With r2SCAN, we obtain for orthorhombic Dy(SeO₃)Cl (Pnma) a ΔH_f of -2.24 eV atom⁻¹.

With r2SCAN, we obtain for BiTeO4 (Cc) a ΔH_f of -1.23 eV atom⁻¹.

With r2SCAN+rVV10, we obtain for Rb2P2S6 (Immm) a ΔH_f of -0.82 eV atom⁻¹.

Calculations on layered LiCoO₂ with r2SCAN+U yield a ΔH_f of -1.70 eV atom⁻¹. Measurements on it find a formation enthalpy of -679.6 kJ/mol (powder, 300 K).

With r2SCAN, we obtain for tetragonal ordered Mg₀.₅Hg₀.₅S (P-4m2) a ΔH_f of -0.92 eV atom⁻¹.

Calculations on LaCoSeO6 (P312) with r2SCAN+U yield a ΔH_f of -1.84 eV atom⁻¹.

With r2SCAN+U, we obtain for monoclinic BaCr(PO₄)₂ (C2/m) a ΔH_f of -2.68 eV atom⁻¹.

With r2SCAN, we obtain for YAlTeO6 (P-31c) a ΔH_f of -2.60 eV atom⁻¹.

With r2SCAN, we obtain for orthorhombic La₂ScTaO₇ (Imma) a ΔH_f of -3.67 eV atom⁻¹.

Calculations on inverse Heusler Fe₂CoGe with r2SCAN yield a ΔH_f of -0.09 eV atom⁻¹.

Calculations on rhombohedral Zn₃BeS₄ (R3m) with r2SCAN yield a ΔH_f of -1.00 eV atom⁻¹.

Calculations on orthorhombic MgCd₂Se₂S (Cmc2₁) with r2SCAN+rVV10 yield a ΔH_f of -1.01 eV atom⁻¹.